Simulation summary

hybrid DFT (HSE06) gives a rhombohedral MgSnN2(11-20) slab (R3m) (6.8 Å film) a theoretical bandgap of 1.4 eV. Measurements on bulk MgSnN2 (alloy, Fm-3m) find a band gap of 2.3 eV.
r2SCAN+D3(BJ)-ATM gives triclinic Sn3Se2S4 (P-1) a theoretical bandgap of 1.1 eV.
DFT-PBEsol predicts that cubic AlP has a theoretical bandgap of 1.4 eV. In the lab, it shows a band gap of 2.45 eV (300 K).
vdW-DF gives a hexagonal SiC(11-20) slab (P-6m2) (9.3 Å film) a theoretical bandgap of 0.9 eV. Measurements on bulk SiC (4H, P63mc) find a band gap of 3.23 eV (300 K).
BLYP gives the (11-20) surface of TiTaCN (R3m) (4.6 Å film) a theoretical bandgap of 0.0 eV.
HSE06@PBE gives a rhombohedral ordered Zn0.5Cd0.5Se(11-20) slab (R3m) (6.2 Å film) a theoretical bandgap of 2.5 eV. In the lab, bulk Zn0.5Cd0.5Se (alloy, F-43m) shows a band gap of 2.1 eV (experimental value quoted from Adachi's 2009 compilation).
PBE0@PBE gives the (100) surface of LiGaS2 (Pna21) (13.1 Å film) a theoretical bandgap of 4.4 eV. Experiment gives LiGaS2 (Pna21) an optical gap of 4.02 eV (at 80 K, from a Tauc plot of absorption, on a single crystal).
DFT-PBE gives the (11-20) surface of Sc3InN4 (R-3m) (8.0 Å film) a theoretical bandgap of 0.5 eV.
DFT (LDA) gives orthorhombic Ga2AsCl (Pmn21) a theoretical bandgap of 0.0 eV.
DFT-PBEsol gives the (010) surface of Hf4CN (Cmmm) (7.5 Å film) a theoretical bandgap of 0.0 eV.
hybrid DFT (HSE06) predicts that a sheet of rhombohedral PbBi2Te4 (R3m) (1 layer) (remark: doubtful: the step to a band edge, which was taken from another method's bands, may not hold here) has a theoretical bandgap of 0.2 eV. When bulk PbBi2Te4 (phase not stated) is measured, the band gap is 0.2 eV (approximate).
DFT-PBEsol predicts that Si5C4Ge (I-4) has a theoretical bandgap of 0.8 eV.
hybrid DFT (HSE06) gives a hexagonal ordered Sc0.5Al0.5N(11-20) slab (P-6m2) (7.0 Å film) a theoretical bandgap of 2.1 eV.
HSE06@PBE predicts that a sheet of hexagonal MoSeTe (P63mc) (1 layer) has a theoretical bandgap of 1.8 eV.
LAK predicts that a trigonal ordered Hg0.5Zn0.5S0.5Se0.5(11-20) slab (P3m1) (8.1 Å film) has a theoretical bandgap of 1.9 eV.
HSE06@PBE gives the (100) surface of HfO2 (P42/nmc) (14.4 Å film) a theoretical bandgap of 5.5 eV. Experimentally, bulk HfO2 (phase not stated) has a band gap of 5.6 eV.
PBE0@PBE gives a tetragonal Ga3As2P(100) slab (I-4m2) (10.0 Å film) a theoretical bandgap of 2.1 eV.
HSE06@PBE gives a sheet of hexagonal InS (P63/mmc) (4 layers) a theoretical bandgap of 1.8 eV. In the lab, bulk InS (Pnnm) shows a band gap of 1.9 eV (single crystal, 300 K, optical measurements).
DFT-PBEsol gives trigonal TiSn2SiO8 (P3m1) a theoretical bandgap of 3.0 eV.
DFT (LDA) predicts that orthorhombic CuAgO (Cmme) (remark: doubtful: it relaxed to a cell whose proportions differ from the given one's by over 8%) has a theoretical bandgap of 0.3 eV.
DFT-PBEsol predicts that cubic ordered K0.5Na0.5 (Pm-3m) has a theoretical bandgap of 0.0 eV.
HSE06@PBE gives a tetragonal ordered Ge0.5Si0.5O2(110) slab (I41md) (6.5 Å film) a theoretical bandgap of 4.7 eV.
DFT-PBE predicts that the (11-20) surface of alpha-LiGaO2 (R-3m) (7.3 Å film) has a theoretical bandgap of 2.5 eV. In experiments on bulk LiGaO2 (orthorhombic, Pna21), the band gap is 5.6 eV.
LDA+U gives 2H-CuInO2 (P63/mmc) a theoretical bandgap of 0.3 eV.
HSE06@PBE gives a (110) film of CdS (about 15 Å thick) a theoretical bandgap of 2.2 eV.
DFT-PBEsol predicts that rhombohedral TaMo4 (R-3m) has a theoretical bandgap of 0.0 eV.
HSE06@PBE predicts that the (110) surface of zinc-blende GaAs (F-43m) (6.1 Å film) has a theoretical bandgap of 0.9 eV. As measured, bulk GaAs (sphalerite, F-43m) has a band gap of 1.42 eV (298 K).
HSE06@PBE gives a sheet of monoclinic BiSb3S3Te3 (Cm) (1 layer) a theoretical bandgap of 1.1 eV.
DFT (LDA) gives an orthorhombic TiMoSi2(100) slab (Imm2) (9.2 Å film) a theoretical bandgap of 0.0 eV.
rev-vdW-DF2 predicts that a sheet of beta-V2O5 (1 layer) has a theoretical bandgap of 1.6 eV. Experimentally, bulk V2O5 (Pmmn) has a band gap of 2.23 eV.
DFT-PBEsol gives the (111) surface of VIr3 (Pm-3m) (11.0 Å film) a theoretical bandgap of 0.0 eV.
PBE+D3 gives monoclinic ordered In0.5Ga0.5P0.5As0.5 (Cm) (remark: doubtful: the gap is so narrow that the bands may be crossed or inverted) a theoretical bandgap of 0.1 eV.